| Crystal | Space group | System | observed | Method | Remark | Result |
|---|---|---|---|---|---|---|
| Sn3S2Se4 | R3 | at 0.5 GPa | - | PBE+D3(BJ) | doubtful | static permittivity 20 |
| Sn$_{2}$Ge$_{2}$SeTe$_{3}$ | No. 8 | - | - | AM05 | - | mean electron mass 0.22 electron masses |
| Sr$_{2}$PbTiO$_{6}$ | No. 99 | - | - | DFT (PBEsol) | - | mean electron mass 0.30 electron masses |
| Si$_{7}$C$_{3}$Ge$_{4}$ | No. 44 | - | - | DFT-LDA | - | volume 15 Å³ per atom |
| CdSnS$_{2}$ | No. 129 | - | - | rev-vdW-DF2 | - | volume 24 Å³ per atom |
| InAgTe$_{2}$ | No. 113 | - | InAgTe2 (I-42d): volume = 33.02 Å³/atom (diffraction) | DFT (PBE) | - | volume 30 Å³ per atom |
| HfO2 | Pca21 | - | HfO2 (phase not stated): density = 10 g/cm³ | DFT (PBE) | - | lattice constant a 5.268 Å; lattice constant b 5.048 Å; lattice constant c 5.079 Å; density 10.35 g/cm³; shortest distance from Hf to another atom 2.039 Å |
| TaTi$_{2}$VO$_{8}$ | No. 47 | on the lattice of TaTi2NbO8 | - | r2SCAN meta-GGA | - | mean distance to the nearest neighbour 1.990 Å; mean distance from the V site to its 6 nearest neighbours 2.043 Å |
| AgAuCo$_{2}$In$_{8}$ | No. 89 | - | - | PET-OMat-S (machine-learned potential) | - | lowest optical phonon at the zone centre (negative if imaginary) 35.18 cm⁻¹ |
| zirconium(IV) telluride | No. 164 | +0.5% biaxial strain in the (0001) plane | - | PBE+D3(BJ) | - | strain normal to the (0001) plane -0.240 % |
| Ag$_{2}$Ga$_{2}$TeSe$_{3}$ | No. 42 | - | - | MACE-MPA-0 (machine-learned potential) | - | shear modulus (Hill average) 13.49 GPa; Young's modulus (Hill average) 36.51 GPa; Poisson's ratio (Hill average) 0.353; longitudinal speed of sound in a polycrystal 3.288 km/s; transverse speed of sound in a polycrystal 1.565 km/s; elastic Debye temperature 174.4 K |
| BaSrZr$_{2}$O$_{6}$ | No. 25 | - | - | SevenNet-l3i5+D3(BJ) (machine-learned potential) | - | volume 15 Å³ per atom |
| SnPbSi6 | P-42m | on the lattice of SnGeSi6 | - | r2SCANh | doubtful: the run may have ended in a false, metastable or unconverged electronic or spin state | theoretical band gap 0.0 eV |
| PdNi3Pt2Si2 | Pm | - | - | SCAN | - | density of states within about 0.2 eV of the Fermi level 0.478 states/eV per atom |
| WMo$_{3}$S$_{8}$ | No. 44 | -2.25% biaxial strain in the (010) plane | - | GFN1-xTB (tight binding) | doubtful: it relaxed to a cell whose proportions differ from the given one's by over 8% | theoretical smallest direct gap 1.542 eV |
| SrNbSbS$_{6}$ | No. 149 | +3% uniaxial strain along [0001] | - | DFT (PBEsol) | - | volume 25 Å³ per atom |
| zirconium chloride | No. 13 | +1.2% biaxial strain in the (010) plane | - | HSE06@PBE | - | theoretical smallest direct gap 5.218 eV |
| NiCuSn3 | P3m1 | - | - | PET-OMat-S (machine-learned potential) | - | shear modulus (Hill average) 9.16 GPa; Young's modulus (Hill average) 26.22 GPa; elastic constant C11 91.63 GPa; elastic constant C12 58.58 GPa; elastic constant C13 52.45 GPa; elastic constant C33 74.21 GPa |
| rock-salt chromium(III) nitride | No. 225 | - | ordered moment = 2.4 μB (for Cr, in the orthorhombic phase below the Néel point, by neutron diffraction) | AM05 | not the ground state | mean Fermi velocity 2.185 10⁵ m/s; spin polarisation near the Fermi level 66.74 %; largest spin moment on one atom 2.065 μB |
| In$_{5}$AlAs$_{6}$ | No. 115 | at 6 GPa | - | GLLB-SC | - | hole mass (harmonic mean over directions) 0.124 m_e |
| LaFeSi | No. 129 | - | - | r2SCAN meta-GGA | - | volume 20 Å³ per atom |
| yttrium orthoniobate | No. 115 | at 1.5 GPa | YNbO4 (C2/c) at ambient pressure: volume = 12.22 Å³/atom (diffraction) | revPBE | - | volume 12 Å³ per atom |
| HfMoN$_{2}$ | No. 123 | on the lattice of TiMoN2 | - | r2SCAN meta-GGA | - | bulk modulus 466 GPa |
| AuPdSn$_{2}$ | No. 164 | - | - | PET-OMat-S (machine-learned potential) | - | volume 22 Å³ per atom |